Benchmark for Mn2Si(P2O7)2 (C2/c)

Volume
- calculated, r²SCAN+U: 12.5 Å³/atom
- measured: 12.35 Å³/atom (diffraction)